With DFT-r2SCAN, we obtain for Ta10PdPt [#12] a volume per atom of 17.4 Å³ per atom.

With DFT-r2SCAN, we obtain for AgCd2Ga [R3m] (on the lattice of AgZn2Ga) a D(E) averaged from about 0.2 eV below to about 0.2 eV above EF of 0.243 states/eV per atom and an average band velocity magnitude at EF of 11.01 10⁵ m/s.

With DFT-PBEsol, we obtain for BaMg2As2 [#139] (remark: without LO-TO splitting) a highest phonon wavenumber at q = 0 (without LO–TO splitting) of 303 cm-1.

Calculations on cinnabar-type CdTe [#152] with Stillinger-Weber (force field) yield a volume per atom of 32.5 Å³ per atom. When CdTe (F-43m) is measured, the volume is 34.01 Å³/atom (diffraction).

Calculations on β-Si3N4 with GFN1-xTB (tight binding) yield a volume per atom of 11.3 Å³ per atom. In the lab, it shows a volume of 10.40 Å³/atom (295 K, diffraction).

With PBEsol+DMFT, we obtain for Rh2In3 [P-3m1] a max. long-lived d moment (PM state) of 0.052 μ_B, an instantaneous d-shell moment (maximum over sites) of 1.134 μ_B and a quasiparticle mass enhancement 1/Z of 1.083.

Calculations on Ca2Pt3Ag [#166] with PET-OMAD-S (machine-learned potential) yield an elastic stiffness c44 of 41.29 GPa, a Voigt-Reuss-Hill Poisson ratio ν_VRH of 0.312, a longitudinal sound velocity vl (polycrystalline) of 4.117 km s⁻¹, a polycrystalline transverse sound velocity of 2.154 km s⁻¹ and a Debye temperature (elastic) of 269.8 K.

With DFT-r2SCAN, we obtain for ScGaAlN3 [Imm2] (-3% biaxial strain in the (001) plane) a volume per atom of 9.3 Å³ per atom.

With DD-r²SCANH, we obtain for MgV2O6 [#12] (under 4 GPa pressure) a theoretical bandgap energy of 4.28 eV.

Calculations on In3Al2As5 [#160] with WC (remark: doubtful: the gap is so narrow that the bands may be crossed or inverted) yield a theoretical minimum direct band gap of 0.101 eV.

Calculations on ZnSe [#87] with WC (remark: doubtful: it includes the strain energy of another functional's geometry) yield an E_f of -0.54 eV per atom. When ZnSe (F-43m) is measured, the formation enthalpy is -163.2 kJ/mol (298 K).

With DFT-r2SCAN, we obtain for Co4CdInGe4 [#12] an E_f of 0.11 eV per atom.

Calculations on CuAlCl4 [#82] with vdW-DF-cx yield an E_f of -1.32 eV per atom.

With HSEsol, we obtain for Ba4PBiO [I4mm] (+0.75% shear strain between [100] and [001]) a lowest optical phonon frequency at Γ (imaginary shown as negative) of 32.77 cm-1.

With DFT-r2SCAN, we obtain for RbTlGeCl5Br [#44] a volume per atom of 27.8 Å³ per atom.

With PET-OMat-S (machine-learned potential), we obtain for Sc4FeRu3In4 [#44] an incompressibility of 101 GPa.